Computed values

- PbGeO2 in P4/nmm: rVV10 electron effective mass 0.33 m_e
- α-lead monoxide in P4/nmm: PBE+D3(BJ) bulk modulus 30 GPa [experiment: bulk modulus 23.1 GPa (powder, high-pressure X-ray diffraction)]
- Sc2InN3 in P-3m1, at 3 gigapascals: PBEsol electron effective mass 0.51 m_e
- LaMn2Ge2 in I4/mmm, magnetic moments reversed on every other (100) plane: PBEsol magnetic moment 0.0 μB/atom [experiment: LaMn2Ge2 (ThCr2Si2 type, I4/mmm): saturation moment per atom 0.6 μB (powder, 4.2 K, at 20 kOe, Faraday method)]